{"compound": "orthorhombic GaTa", "space_group": "#65", "system": "-3% uniaxial deformation along [010]", "method": "GGA-PBE", "remark": "without LO-TO splitting", "highest-frequency Γ mode without LO–TO splitting [cm-1]": 220}
{"compound": "orthorhombic TiCrNbN3", "space_group": "#44", "system": "P = 16 GPa", "method": "GGA-PBE", "calculated bandgap [eV]": 0.00}
{"compound": "orthorhombic ordered Ba0.5Sr0.5Hf0.5Ti0.5O3", "space_group": "#25", "system": "under biaxial strain of -1.5% in the (001) plane", "method": "LDA", "energy relative to the unstrained structure [meV atom⁻¹]": 7.637, "⟨σ_∥⟩ (tension positive) [GPa]": -6.186}
{"compound": "tetragonal manganese sulfide", "space_group": "#119", "system": "(001)-plane biaxial strain: +2%, cell clamped out of plane", "experiment": "unstrained MnS (α, Fm-3m): ordered moment = 5 μB (for Mn, 4.2 K)", "method": "r²SCAN+rVV10", "maximum local spin moment [μB]": 4.292}
{"compound": "berlinite AlPO4", "space_group": "P3221", "system": "at 20 GPa", "method": "RPBE", "conduction-band effective mass [m_e]": 0.47}
{"compound": "monoclinic PdIr3SiGe3", "space_group": "#6", "method": "LDA", "remark": "doubtful: it includes the strain energy of another functional's geometry", "E_f [eV/atom]": -0.48}
{"compound": "SiO2", "space_group": "Fd-3m", "system": "at 4.5 GPa", "experiment": "SiO2 (amorphous): electron mass = 0.5 m_e (film, tunnelling effective mass, thermally grown thin oxide, Fowler-Nordheim tunnelling)", "method": "rev-vdW-DF2", "conduction-band effective mass [m_e]": 1.87}
{"compound": "L10 PtZn", "space_group": "#123", "method": "MACE-MPA-0 (machine-learned potential)", "remark": "without LO-TO splitting", "highest-frequency Γ mode without LO–TO splitting [cm-1]": 176}
{"compound": "cubic Mn3ZnC", "space_group": "#221", "system": "ferromagnetically ordered", "method": "GGA-PBEsol", "volume [Å3/atom]": 11.0}
{"compound": "trigonal In3P2As", "space_group": "#156", "system": "under biaxial strain of -0.75% in the (0001) plane", "method": "PET-OMat-S+D3(BJ) (machine-learned potential)", "energy relative to the unstrained structure [meV atom⁻¹]": 1.262, "⟨σ_∥⟩ (tension positive) [GPa]": -0.993}
{"compound": "CaY2CrO6", "space_group": "R-3", "method": "MACE-MPA-0 (machine-learned potential)", "lowest zone-centre optic mode frequency (negative when imaginary) [cm-1]": 131.7}
{"compound": "tetragonal In2TeP", "space_group": "#99", "system": "P = 1 GPa", "method": "GGA-PBEsol", "density [g/cm³]": 6.430, "average nearest-neighbor distance [Å]": 2.749, "⟨d⟩ from the P site to its 2 NNs [Å]": 2.665}
{"compound": "tetragonal Na2MnGeO5", "space_group": "#129", "method": "PBE+U", "maximum local spin moment [μB]": 3.000}
{"compound": "L10 iron palladium", "system": "P = 7.5 GPa", "experiment": "FePd (alloy, Fm-3m) at ambient pressure: saturation moment per atom = 1.685 μB (magnetic induction)", "method": "r²SCAN", "net magnetization [μB/atom]": 1.73}
{"compound": "Lu3AlO6", "space_group": "Pm", "method": "SevenNet-l3i5 (machine-learned potential)", "volume [Å3/atom]": 13.1}
{"compound": "tetragonal ordered Ga0.5In0.5N", "space_group": "#123", "method": "GGA-PBE", "modulus of rigidity (Hill average) [GPa]": 103.3, "polycrystalline Young's modulus (Hill) [GPa]": 258.4, "elastic constant C11 [GPa]": 333.6, "elastic constant C12 [GPa]": 53.97, "elastic constant C13 [GPa]": 127.9, "elastic constant C33 [GPa]": 266.8}
{"compound": "cubic ThSn", "space_group": "#221", "method": "PBEsol+SOC", "E_f [eV/atom]": -0.46}
{"compound": "tetragonal Ba2SbI", "space_group": "#123", "system": "under biaxial strain of +0.8% in the (001) plane", "method": "PET-OMAD-S (machine-learned potential)", "volume [Å3/atom]": 43.1}
{"compound": "rhombohedral Sc3AlO6", "space_group": "#146", "method": "GGA-PBE", "volume [Å3/atom]": 11.0}
{"compound": "monoclinic ordered Mg0.25Hg0.75Te", "space_group": "#6", "method": "r²SCANh", "calculated min. direct gap [eV]": 0.679}
{"compound": "ZrSi3O8", "space_group": "P3m1", "method": "MACE-MPA-0+D3(BJ) (machine-learned potential)", "E_f [eV/atom]": -2.93}
{"compound": "cubic aluminum nitride", "space_group": "#225", "system": "+2% [111] uniaxial strain, lateral dimensions fixed", "method": "PBEsol+D3", "lowest zone-centre optic mode frequency (negative when imaginary) [cm-1]": 462.7}
{"compound": "hexagonal Cr4GaSiC2", "space_group": "#187", "method": "GGA-PBEsol", "density [g/cm³]": 6.508, "average nearest-neighbor distance [Å]": 2.097, "lattice parameter along the a axis [Å]": 2.837, "lattice constant c [Å]": 12.07, "⟨d⟩ from the Si site to its 12 NNs [Å]": 2.660}
{"compound": "orthorhombic CrTaS4", "space_group": "#65", "system": "+1.5% uniaxial deformation along [010]", "method": "MACE-MPA-0 (machine-learned potential)", "volume [Å3/atom]": 19.4}